Calculated properties

| compound | symmetry | system | method | remark | highest Γ-point phonon frequency [cm⁻¹] | measured |
|---|---|---|---|---|---|---|
| Na2CO3 | C2/m | - | DFT (PBE) | without LO-TO splitting | 1405 | Na2CO3 (C2/m): highest zone-centre phonon = 1425 cm⁻¹ (film, 80 K, infrared absorption) |
| KLaTe2 | R-3m | - | DFT (PBEsol) | without LO-TO splitting | 147 | - |
| ordered Zn0.5Hg0.5I2 | No. 115 | uniaxially strained by -1.6% along [100] | PBE+D3(BJ) | without LO-TO splitting | 198 | - |
| Sc2TiBiO6 | No. 146 | - | DFT (PBEsol) | without LO-TO splitting | 619 | - |